Computed values

At the r²SCAN+D3(BJ) level, tetragonal Se (I4/mmm) shows a volume of 27.0 Å³ per atom. When Se (P21/c) is measured, the volume is 29.25 Å³/atom (150 K, diffraction).
According to PBEsol, In2GaTe3 (P-3m1) (+1% biaxial strain in the (0001) plane) (remark: doubtful) has a Drude plasma energy (along c) of 5.718 eV and an energy relative to the unstrained cell of 1.062 meV/atom.
According to PBEsol, orthorhombic TaCuAl (Imma) has a volume of 14.2 Å³ per atom.
At the MACE-MPA-0 (machine-learned potential) level, TaNb3C3 (R3m) shows a formation energy of -0.55 eV per atom.